{"compound": "NbWMo6", "space_group": "No. 47", "system": "m/n superlattice, m = 1, n = 1", "method": "PET-OMAD-S (machine-learned potential)", "heat of formation [eV per atom]": -0.04}
{"compound": "TaNbTiCN2", "space_group": "Pm", "system": "1 + 1 superlattice", "method": "r²SCAN", "heat of formation [eV per atom]": -1.05}
{"compound": "ordered Mo0.5W0.5B2", "space_group": "No. 164", "system": "m/n superlattice, m = 4, n = 4", "method": "PET-MAD-S 1.6 (machine-learned potential)", "heat of formation [eV per atom]": -0.41}
{"compound": "Mg2TlInH6", "space_group": "No. 123", "system": "m/n superlattice, m = 2, n = 2", "method": "PBE", "heat of formation [eV per atom]": 0.10}
{"compound": "LaLu2AlO6", "space_group": "No. 146", "method": "SevenNet-0 (machine-learned potential)", "heat of formation [eV per atom]": -3.36}
{"compound": "LiCdB2", "space_group": "No. 164", "system": "m/n superlattice, m = 2, n = 2", "method": "PBEsol", "heat of formation [eV per atom]": 0.22}
{"compound": "YOCl", "space_group": "No. 129", "method": "LDA", "heat of formation [eV per atom]": -3.48, "expt.": "formation enthalpy -1005 kJ/mol (powder, 298 K, solution calorimetry in 4 N HCl)"}
{"compound": "ordered TiMo0.5W0.5Se4", "space_group": "No. 187", "system": "m/n superlattice, m = 1, n = 1", "method": "LDA", "remark": "doubtful: it includes the strain energy of another functional's geometry", "heat of formation [eV per atom]": -0.82}
{"compound": "Cu2ZnSnSe2S2", "space_group": "No. 5", "system": "m/n superlattice, m = 1, n = 1", "method": "PW91", "heat of formation [eV per atom]": -0.43}
{"compound": "SnSTe", "system": "2D sheet", "method": "optB86b-vdW", "heat of formation [eV per atom]": -0.16}
{"compound": "Co2NiPdSi3Ge", "space_group": "No. 6", "system": "m/n superlattice, m = 1, n = 1", "method": "r²SCAN", "remark": "doubtful: it includes the strain energy of another functional's geometry", "heat of formation [eV per atom]": -0.37}
{"compound": "MgLa2O4", "space_group": "No. 139", "method": "PBEsol", "heat of formation [eV per atom]": -3.27}
{"compound": "C15 CaIr2", "space_group": "No. 227", "method": "PBEsol", "heat of formation [eV per atom]": -0.42}
{"compound": "ordered Ga0.5Al0.5Sb", "space_group": "No. 8", "method": "PBE", "remark": "doubtful: it includes the strain energy of another functional's geometry", "heat of formation [eV per atom]": -0.16}
{"compound": "ordered W0.5Mo0.5SeS", "space_group": "No. 187", "system": "m/n superlattice, m = 2, n = 2", "method": "PBE", "remark": "doubtful: it includes the strain energy of another functional's geometry", "heat of formation [eV per atom]": -0.73}
{"compound": "SbAsS2I2", "space_group": "No. 11", "system": "m/n superlattice, m = 4, n = 4", "method": "PET-OMat-S+D3(BJ) (machine-learned potential)", "heat of formation [eV per atom]": -0.45}
{"compound": "MnCdSn2N2P2", "space_group": "No. 156", "system": "m/n superlattice, m = 1, n = 1", "method": "PBEsol", "heat of formation [eV per atom]": 0.21}
{"compound": "PdPtSi2", "space_group": "No. 11", "system": "m/n superlattice, m = 3, n = 3", "method": "PBEsol", "heat of formation [eV per atom]": -0.68}
{"compound": "ordered Mg0.5Zn0.5SiO3", "space_group": "No. 8", "system": "m/n superlattice, m = 1, n = 1", "method": "revPBE", "heat of formation [eV per atom]": -2.14}
{"compound": "In2Ga2Sb3As", "space_group": "Pm", "system": "2 + 2 superlattice", "method": "PBE", "heat of formation [eV per atom]": -0.13}
{"compound": "Sr2N", "space_group": "No. 166", "method": "WC", "remark": "doubtful: it includes the strain energy of another functional's geometry", "heat of formation [eV per atom]": -0.66}
{"compound": "Bi2Se3", "system": "2D sheet", "method": "PBE+D3(BJ)", "heat of formation [eV per atom]": -0.32}
{"compound": "Nb2Mo2W2IrPt", "space_group": "No. 1", "system": "m/n superlattice, m = 2, n = 2", "method": "SCAN", "remark": "doubtful: it includes the strain energy of another functional's geometry", "heat of formation [eV per atom]": -0.25}
{"compound": "CoNiSi2Ge2", "space_group": "No. 123", "system": "m/n superlattice, m = 2, n = 2", "method": "AM05", "remark": "doubtful: it includes the strain energy of another functional's geometry", "heat of formation [eV per atom]": -0.34}
{"compound": "Zr2Ti2NbWN6", "space_group": "No. 156", "system": "m/n superlattice, m = 2, n = 2", "method": "RPBE", "remark": "doubtful: it includes the strain energy of another functional's geometry", "heat of formation [eV per atom]": -1.28}
{"compound": "ordered Sc0.5Al0.5BN2", "space_group": "No. 156", "system": "m/n superlattice, m = 1, n = 1", "method": "PBE", "remark": "doubtful: it includes the strain energy of another functional's geometry", "heat of formation [eV per atom]": -0.98}
{"compound": "defect chalcopyrite HgAl2S4", "method": "r2SCAN+D3(BJ)", "remark": "doubtful: it includes the strain energy of another functional's geometry", "heat of formation [eV per atom]": -1.06}
{"compound": "Ta2NbVC4", "space_group": "No. 187", "system": "m/n superlattice, m = 2, n = 2", "method": "PBE", "heat of formation [eV per atom]": -0.17}
{"compound": "HfZrSeTe3", "space_group": "P3m1", "system": "1 + 1 superlattice", "method": "PBE+D3(BJ)", "heat of formation [eV per atom]": -0.97}
{"compound": "ZrNbN2", "space_group": "No. 123", "method": "WC", "remark": "doubtful: it includes the strain energy of another functional's geometry", "heat of formation [eV per atom]": -1.78}
{"compound": "ScInAlN3", "space_group": "P3m1", "method": "PBEsol", "heat of formation [eV per atom]": -1.01}
{"compound": "HfNbCN", "space_group": "R3m", "method": "RPBE", "remark": "doubtful: it includes the strain energy of another functional's geometry", "heat of formation [eV per atom]": -1.04}